Calculated properties

Crystal & Symmetry & System & Theory & Remark & Result & lab value \\
\hline
VCrO$_{2}$Cl$_{2}$ & Pmm2 & two-dimensional structure, 1-layer & PBEsol+U & - & maximum site-projected spin moment 2.568 Bohr magnetons & - \\
Cr2Cl3Br3 & R3 & sheet, 1 layer & MS2 & - & maximum site-projected spin moment 2.897 Bohr magnetons & - \\
titanium mononitride (TiN) & P-6m2 & (11-20) surface, film thickness 5.7 Å & PBEsol & doubtful & maximum site-projected spin moment 0.236 Bohr magnetons & - \\
NaCrSSe & R3m & (11-20) surface, 3.7 Å film & PBE & - & maximum site-projected spin moment 2.650 Bohr magnetons & - \\
manganese(II) sulfide (MnS) & R-3m & - & PBE & - & maximum site-projected spin moment 4.423 Bohr magnetons & MnS (α, Fm-3m): ordered moment = 5 μB (for Mn, 4.2 K) \\
chromium trifluoride (CrF$_{3}$) & R-3c & - & revPBE & - & maximum site-projected spin moment 2.388 Bohr magnetons & ordered moment = 3 μB (for Cr, 4.2 K) \\
Ni20B6Sn3 & Fm-3m & - & LDA & doubtful: the moment doesn't fit the electron count, so bands are partly filled on this k-mesh & maximum site-projected spin moment 0.047 Bohr magnetons & - \\
Ti$_{3}$VO$_{8}$ & Cm & - & r2SCAN & - & maximum site-projected spin moment 0.738 Bohr magnetons & - \\
VCrF6 & R-3 & - & LDA & - & maximum site-projected spin moment 2.424 Bohr magnetons; Voigt–Reuss–Hill shear modulus 44.34 GPa; Hill-averaged Young's modulus 108.8 GPa; maximum zone-centre vibrational frequency of the computational cell 544.3 cm^-1; VRH Poisson's ratio 0.227; longitudinal acoustic velocity (polycrystalline average) 5.461 km/s & - \\
alpha-molybdenum trichloride & - & two-dimensional structure, number of layers: 2 & LDA & - & maximum site-projected spin moment 0.277 Bohr magnetons & - \\
Li$_{2}$FeNiO$_{4}$ & I-4m2 & neutral vacant Li site ($\mathrm{Va_{Li}}$) (site 1 of 2), cell size N$_{atoms}$ = 32 & PBE & - & maximum site-projected spin moment 2.719 Bohr magnetons & - \\
tetragonal RuHfSr$_2$O$_6$ & I4/m & - & HSE06 & - & maximum site-projected spin moment 1.191 Bohr magnetons & - \\
CrFe2Al & Fm-3m & - & PBEsol & - & maximum site-projected spin moment 0.948 Bohr magnetons & - \\
MgFeF$_{4}$ & Cmmm & - & mBJ & - & maximum site-projected spin moment 3.794 Bohr magnetons & - \\
zinc thiochromite (ZnCr$_{2}$S$_{4}$) & I4$_{1}$/amd & - & vdW-DF-C09 & - & maximum site-projected spin moment 3.018 Bohr magnetons & - \\
InS & - & neutral In vacancy in a sheet, 36-atom cell & PBE & - & maximum site-projected spin moment 0.062 Bohr magnetons & - \\
FeMnSSe(11-20) surface & R3m & film thickness 3.5 Å & HSE06 & - & maximum site-projected spin moment 4.063 Bohr magnetons & - \\
ordered MnS$_{0.5}$Se$_{0.5}$(11-20) surface & P3m1 & film thickness 8.0 Å & vdW-DF2 & not the ground state & maximum site-projected spin moment 4.682 Bohr magnetons & - \\
CdNiTi$_{2}$O$_{6}$ & R3 & - & PW91 & - & maximum site-projected spin moment 1.549 Bohr magnetons & - \\
copper chromium disulfide (CuCrS$_{2}$) & R3m & - & PBE & - & maximum site-projected spin moment 3.138 Bohr magnetons & ordered moment = 2.37 μB (for Cr, by neutron diffraction) \\
MnHgSeTe(11-20) surface & P3m1 & film thickness 6.6 Å & LDA & not the ground state & maximum site-projected spin moment 4.726 Bohr magnetons & - \\
Cu$_{2}$MnGeS$_{4}$ & Pmn2$_{1}$ & - & RPBE & - & maximum site-projected spin moment 4.023 Bohr magnetons & ordered moment = 4.3 μB (for Mn, neutron diffraction) \\
manganese(II) telluride (MnTe) & P6$_{3}$/mmc & neutral C interstitial defect ($\mathrm{C_{i}}$), cell size N$_{atoms}$ = 32 & PBEsol & not the ground state; doubtful: the result may have an error that comes from the set-up or the analysis & maximum site-projected spin moment 2.934 Bohr magnetons & - \\
CdMnS$_{2}$(100) surface & Pmn2$_{1}$ & film thickness 4.1 Å & PBEsol & - & maximum site-projected spin moment 4.223 Bohr magnetons & - \\